DFT results

Compound & Space group & System & lab value & Functional & Remark & Electron band mass [m0] \\
\hline
Zr$_2$LaKO$_6$ & Amm2 & - & - & PBE & doubtful & 0.71 \\
Ca$_6$As$_2$Cl$_3$Br$_3$ & Pmmm & (001)-plane biaxial strain: -1.5% & - & PBEsol & - & 0.37 \\
scheelite-type AgTcO4 & I41/a & +3% uniaxial strain along [001], other dimensions held & - & PBE & - & 1.08 \\
15R-SiC & - & (0001)-plane biaxial strain: +1% & unstrained SiC (15R, R3m): electron mass = 1 m_e & PBEsol & - & 0.34 \\
Al$_2$ScYO$_6$ & I$\bar{4}$2m & - & - & PBEsol & - & 1.04 \\
ZrSi3O8 & Fmm2 & +3% biaxial strain in the (100) plane, other dimensions held & - & PBEsol & - & 0.85 \\
Sn$_3$TiMg$_2$O$_{10}$ & Cm & (001)-plane biaxial strain: +2.25% & - & LDA & - & 0.44 \\
NbYLi$_4$N$_4$ & P2/m & - & - & PBEsol & doubtful & 0.58 \\
ordered Ba$_{0.5}$Ca$_{0.5}$TiO$_3$ & Fm$\bar{3}$m & +0.75% (111) biaxial strain & - & r2SCAN & doubtful: the result may have an error that comes from the set-up or the analysis & 0.63 \\
Ga$_4$AlAs$_5$ & I$\bar{4}$ & - & - & PBEsol & - & 0.04 \\
CuAu-ordered GaInP$_2$ & P$\bar{4}$m2 & - & GaInP2 (alloy, F-43m): electron mass = 0.092 m_e (film, optically detected cyclotron resonance) & PBEsol & - & 0.08 \\
Mg2C & Fm-3m & - & - & PBEsol & - & 0.26 \\
Al$_3$P$_2$As & P3m1 & - & - & PBEsol & - & 0.32 \\
Ge$_3$Si$_3$N$_8$ & Imm2 & +2.25% [100] uniaxial strain & - & PBE+D3(BJ) & - & 0.37 \\
SrCaTe2 & P4/mmm & - & - & rVV10 & doubtful & 0.35 \\
Al$_2$Ga$_4$PAs$_5$ & Cm & ε$_{biax}$ = +3% in the (100) plane, all other strains zero & - & r2SCAN & - & 0.08 \\
HfZr2O6 & C2 & +2.4% uniaxial strain along [100], other dimensions held & - & PBEsol & - & 0.64 \\
hexagonal Li3Sb & P63/mmc & - & - & GLLB-SC & - & 0.31 \\
Sr2HfSnO6 & C2/m & at 12 GPa & - & mBJ & - & 0.54 \\
WSeTe & P-6m2 & +2% biaxial strain in the (0001) plane & - & vdW-DF-cx & - & 0.46 \\
gamma-MgH$_2$ & - & (001)-plane biaxial strain: +2% & - & PBE & - & 0.43 \\
V$_6$Na$_3$N$_{11}$ & P4bm & (100)-plane biaxial strain: +1.2% & - & r2SCAN & - & 1.63 \\
AuYS$_2$O$_8$ & Amm2 & - & - & LDA & - & 0.53 \\
SiO$_2$ & Pccn & (100)-plane biaxial strain: +3% & SiO2 (amorphous): electron mass = 0.5 m_e (film, tunnelling effective mass, thermally grown thin oxide, Fowler-Nordheim tunnelling) & optB88-vdW & - & 0.54 \\
GaTe & - & two-dimensional (2D) nanosheet, in-plane ε$_{xx}$ = ε$_{yy}$ = +2% & - & r2SCAN+rVV10 & doubtful & 0.28 \\
AlGaO$_3$ & Cm & - & - & PBEsol+D3(BJ) & - & 0.31 \\
Y3TaO7 & C2221 & +1.5% biaxial strain in the (001) plane & - & PBEsol & - & 1.14 \\
MgB$_2$ZrO$_6$ & R$\bar{3}$ & ε$_{biax}$ = -2.25% in the (0001) plane, all other strains zero & - & GLLB-SC & - & 2.16 \\
Cd2ZnS3 & C2 & - & - & PBEsol & - & 0.13 \\
Zr$_3$Hf$_2$O$_{10}$ & R$\bar{3}$m & (11$\bar{2}$0)-plane biaxial strain: +1.5% & - & PBE & - & 0.92 \\
B2PN & P-4m2 & -2.4% biaxial strain in the (001) plane, other dimensions held & - & PBEsol & doubtful: the gap is so narrow that the bands may be inverted & 0.18 \\
Ga$_2$B$_2$N$_3$As & Pmm2 & at a pressure of 1 GPa & - & r2SCAN+rVV10 & - & 0.32 \\